## KAu2PSe4 (space group I222), at 4.5 GPa
DFT-PBEsol results
remark: without LO-TO splitting
ω_max(Γ): 413 1/cm

## trigonal ZnBa2H6 (space group No. 164)
PBEsol+D3(BJ) results
remark: without LO-TO splitting
ω_max(Γ): 1250 1/cm

## orthorhombic Hg2Li2RbCsTe4 (space group No. 35)
DFT-PBEsol results
remark: without LO-TO splitting
ω_max(Γ): 319 1/cm

## cubic Al2PdAg (space group No. 225)
DFT-PBEsol results
remark: without LO-TO splitting
ω_max(Γ): 258 1/cm

## K3NaN4Cl2 (space group Cm)
DFT-r2SCAN results
remark: without LO-TO splitting
ω_max(Γ): 1928 1/cm

## rhombohedral Ca4P2HI (space group No. 166)
DFT-PBEsol results
remark: without LO-TO splitting
ω_max(Γ): 675 1/cm

## hexagonal GaTlSSe (space group No. 186)
PET-MAD-S 1.6+D3(BJ) (machine-learned potential) results
remark: without LO-TO splitting
ω_max(Γ): 292 1/cm

## rhombohedral ZnO (space group No. 160)
PET-OMAD-S (machine-learned potential) results
remark: without LO-TO splitting
ω_max(Γ): 530 1/cm
experiment: ZnO (P63mc): highest zone-centre phonon = 551.7 cm⁻¹ (single crystal, 10 K, inelastic neutron scattering)

## tetragonal GaBP2 (space group No. 115)
optPBE-vdW results
remark: without LO-TO splitting
ω_max(Γ): 655 1/cm

## PdCu2Sn2 (space group P-6m2)
HSE12s results
remark: without LO-TO splitting
ω_max(Γ): 215 1/cm

## monoclinic PbSrBa2S4 (space group No. 10)
DFT-PBEsol results
remark: without LO-TO splitting
ω_max(Γ): 233 1/cm

## orthorhombic CdSr2P2 (space group No. 36)
DFT-HSE06 results
remark: without LO-TO splitting
ω_max(Γ): 266 1/cm

## Ti2HfRh3 (space group P4/mmm)
SevenNet-l3i5 (machine-learned potential) results
remark: without LO-TO splitting
ω_max(Γ): 233 1/cm

## Cs2NaInCl6 (space group Fm-3m)
DFT-HSE06 results
remark: without LO-TO splitting
ω_max(Γ): 284 1/cm
experiment: highest zone-centre phonon = 294.6 cm⁻¹ (single crystal, Raman spectroscopy)

## orthorhombic V2K2Br5Cl (space group No. 38)
PET-OMat-S (machine-learned potential) results
remark: not the ground state; without LO-TO splitting
ω_max(Γ): 291 1/cm

## trigonal Sc2CH2 (space group No. 164)
rVV10 results
remark: without LO-TO splitting
ω_max(Γ): 1148 1/cm

## Y2BiO2 (space group I4/mmm), +2.4% biaxial strain in the (100) plane, other dimensions held
DFT-HSE06 results
remark: without LO-TO splitting
ω_max(Γ): 521 1/cm

## orthorhombic Pt3MgO6 (space group No. 65)
DFT-r2SCAN results
remark: without LO-TO splitting
ω_max(Γ): 739 1/cm

## cubic Ta2Ca2O7 (space group No. 227), under 7.5 GPa
DFT-PBEsol results
remark: without LO-TO splitting
ω_max(Γ): 938 1/cm

## KYSe2 (space group R-3m)
PET-OMat-S (machine-learned potential) results
remark: without LO-TO splitting
ω_max(Γ): 205 1/cm

## tetragonal Tl2ZnSiP4 (space group No. 121)
rev-vdW-DF2 results
remark: without LO-TO splitting
ω_max(Γ): 427 1/cm

## LaCuPb (space group P63mc), on the lattice of LaAgPb
DFT-PBEsol results
remark: without LO-TO splitting
ω_max(Γ): 129 1/cm

## tetragonal Mg4RbSb3 (space group No. 123)
DFT-PBEsol results
remark: without LO-TO splitting
ω_max(Γ): 273 1/cm

## tetragonal In2ZnLaAg (space group No. 119)
PET-MAD-S 1.6 (machine-learned potential) results
remark: without LO-TO splitting
ω_max(Γ): 190 1/cm